compound & space group & functional & remark & result & measured \\
\hline
HgGa4As4S & R3m & hybrid DFT (HSE06) & - & calculated minimum vertical gap between the valence and conduction bands 1.16 eV & - \\
monoclinic lanthanum zinc titanium oxide La$_{2}$ZnTiO$_{6}$ & P2$_{1}$/c, no. 14 & hybrid DFT (HSE06) & - & calculated minimum vertical gap between the valence and conduction bands 4.75 eV; calculated E$_{gap}$ with SO coupling 4.74 eV; theoretical density 6.56 g/cm^3; energy above the convex hull of competing phases 25 meV per atom & band gap 3.9 eV (powder, diffuse reflectance) \\
LiNbO3-type ZnTiO3 & R3c & r2SCANh & - & calculated minimum vertical gap between the valence and conduction bands 4.30 eV; theoretical density 5.26 g/cm^3; energy above the convex hull of competing phases 35 meV per atom & ZnTiO3 (R-3): band gap 3.06 eV, density 5.12 g/cm³ (298 K) \\
tetragonal lithium uranium oxide Li$_{3}$UO$_{4}$ & I4/mmm, no. 139 & hybrid DFT (HSE06) & - & calculated minimum vertical gap between the valence and conduction bands 3.66 eV & - \\
tetragonal mercury beryllium selenide HgBeSe$_{2}$ & I$\bar{4}$2d, no. 122 & hybrid DFT (HSE06) & - & calculated minimum vertical gap between the valence and conduction bands 1.89 eV; calculated E$_{gap}$ with SO coupling 1.78 eV; theoretical density 6.85 g/cm^3; energy above the convex hull of competing phases 34 meV per atom & - \\
orthorhombic yttrium zirconium oxide Y$_{2}$ZrO$_{5}$ & Cmcm, no. 63 & hybrid DFT (HSE06) & - & calculated minimum vertical gap between the valence and conduction bands 5.94 eV & - \\
NiWO4 & P2/c & r2SCANh & - & calculated minimum vertical gap between the valence and conduction bands 3.68 eV; calculated E$_{gap}$ with SO coupling 3.55 eV; theoretical density 8.02 g/cm^3; energy above the convex hull of competing phases -66 meV per atom & band gap 3.0 eV (monoclinic wolframite, powder, 300 K, optical absorption); NiWO4 (P2/c): smallest direct gap 3.0 eV (nanostructure, UV-Vis-NIR absorbance) \\
monoclinic Ag2 S4 Si1 Zn1 & Pc, no. 7 & hybrid DFT (HSE06) & - & calculated minimum vertical gap between the valence and conduction bands 3.10 eV; calculated E$_{gap}$ with SO coupling 2.99 eV & band gap 3.28 eV (monoclinic, direct) \\
Ag2ZrF7 & C2/c & hybrid DFT (HSE06) & - & calculated minimum vertical gap between the valence and conduction bands 0.92 eV & - \\
rhombohedral gold scandium sulfide AuScS$_{2}$ & R$\bar{3}$m, no. 166 & hybrid DFT (HSE06) & - & calculated minimum vertical gap between the valence and conduction bands 3.12 eV; theoretical density 5.53 g/cm^3; energy above the convex hull of competing phases 15 meV per atom & - \\
monoclinic B3 Er1 Li6 O9 & P2$_{1}$/c, no. 14 & hybrid DFT (HSE06) & 4f levels left out & calculated minimum vertical gap between the valence and conduction bands 6.61 eV; calculated E$_{gap}$ with SO coupling 6.61 eV & - \\
zircon DyVO$_{4}$ & - & hybrid DFT (HSE06) & 4f levels left out & calculated minimum vertical gap between the valence and conduction bands 4.48 eV; calculated E$_{gap}$ with SO coupling 4.48 eV & band gap 3.72 eV (powder, diffuse reflectance), optical gap 3.72 eV (roughly, at an unstated temperature, by diffuse reflectance, on a polycrystal) \\
monoclinic Sb1 Se3 Y1 & P2$_{1}$/m, no. 11 & HSE06+D3 & - & calculated minimum vertical gap between the valence and conduction bands 1.65 eV; calculated E$_{gap}$ with SO coupling 1.18 eV; theoretical density 5.57 g/cm^3; energy above the convex hull of competing phases 55 meV per atom & - \\
orthorhombic cadmium titanium oxide CdTiO$_{3}$ & Pna2$_{1}$, no. 33 & hybrid DFT (HSE06) & - & calculated minimum vertical gap between the valence and conduction bands 3.99 eV; calculated E$_{gap}$ with SO coupling 3.99 eV & CdTiO3 (Pnma): band gap 2.8 eV (powder, diffuse reflectance) \\
pyrochlore La$_{2}$Hf$_{2}$O$_{7}$ & - & hybrid DFT (HSE06) & - & calculated minimum vertical gap between the valence and conduction bands 5.95 eV; theoretical density 7.95 g/cm^3; energy above the convex hull of competing phases -66 meV per atom & density 7.84 g/cm³ (pyrochlore) \\
rhombohedral silver magnesium fluoride AgMgF$_{3}$ & R$\bar{3}$c, no. 167 & hybrid DFT (HSE06) & - & calculated minimum vertical gap between the valence and conduction bands 4.70 eV & - \\